Li2RhGa in F-43m, +2.4% biaxial strain parallel to (001), zero out-of-plane strain
functional: HSE
calculated band gap: 0.00 eV

W17O47 in P2/m
functional: MS-B86bl
electronic DOS in a window of about ±0.4 eV centered on the Fermi energy: 0.214 states/eV per atom

C10H6O6 in C2/c, at 1 GPa
functional: GW (G0W0 from HSE06)
calculated minimum direct energy gap: 4.930 eV

PdSn6 in P4/mmm
functional: LDA
remark: doubtful
electronic DOS in a window of about ±0.2 eV centered on the Fermi energy: 0.395 states/eV per atom

ZnO2 in Pa-3
functional: r²SCAN
calculated band gap: 2.79 eV
measured: ZnO2 (Pa-3): band gap = 4.6 eV (nanostructure, optical absorption)

zinc-blende strontium oxide
functional: rSCAN
remark: doubtful: it includes the strain energy of another functional's geometry
total energy with respect to the NaCl-type structure: 212.1 meV per atom

Fe3PtMn4 in Pmmm
functional: PET-OMat-S (machine-learned potential)
formation energy from the elements: -0.02 eV per atom

selenium (Se) in C2/c, +1% biaxial strain parallel to (001), zero out-of-plane strain
functional: rev-vdW-DF2
orientationally averaged effective hole mass (harmonic average): 1.024 m_e
E_strained − E_unstrained: 0.461 meV per atom
mean in-plane stress σ_∥ (positive = tensile): 0.350 GPa
measured: unstrained Se (trigonal, P3121): hole mass = 1.4 m_e (density-of-states)

Hf2C in P-3m1
functional: TPSS
remark: doubtful: it includes the strain energy of another functional's geometry
formation energy from the elements: -0.74 eV per atom

RbMnSe2 in I-4m2
functional: LDA
electronic DOS in a window of about ±0.2 eV centered on the Fermi energy: 0.486 states/eV per atom
mean carrier speed at the Fermi energy: 3.052 10⁵ m/s
DOS spin polarization near E_F: 76.79 %
highest spin magnetic moment among all atomic sites: 3.418 μB
magnetocrystalline anisotropy K per atom (K > 0 for an easy axis): 0.054 meV per atom
K_u: 0.339 MJ/m³

mercury(II) cyanamide (HgCN2) in P2_1/c, (001) plane strained biaxially by -1.5%
functional: optPBE-vdW
strong optical absorption onset E_onset at 10 μm⁻¹: 2.900 eV
reflectivity at 589 nm: 19.43 %
n at 589 nm: 2.576
k at 589 nm: 0.016
n at 193 nm: 2.034
k at 193 nm: 1.227

ScRhNiSn in F-43m
functional: BEEF-vdW
remark: without LO-TO splitting
highest optical phonon frequency at Γ: 227 cm-1

SbScO3 in R3m
functional: MACE-MPA-0 (machine-learned potential)
formation energy from the elements: -2.55 eV per atom

titanium diselenide (TiSe2) in P6_3/mmc
functional: PET-OMAD-S (machine-learned potential)
remark: doubtful: it includes the strain energy of another functional's geometry
formation energy from the elements: -1.01 eV per atom

RuNi6Cu in P4/mmm
functional: MACE-MPA-0 (machine-learned potential)
bulk modulus B_0: 196 GPa

WPt3S8 in C2/m
functional: r²SCAN+rVV10
average distance from the W site to its 6 nearest neighbors: 2.417 Å